Task: estimate the DFT (PBEsol) result for SrIn6Zn4 (space group P-6m2).
Answer: lowest optical phonon at the zone centre (negative if imaginary) 38.99 cm⁻¹

As measured, Co0.75Mn0.25 (alloy, Fm-3m) has a saturation moment per atom of 0.5 μB (magnetisation).
Q: What does HSE12s give for hexagonal MnCo3 (space group P-6m2)?
A: The net magnetic moment is 2.36 μB/atom.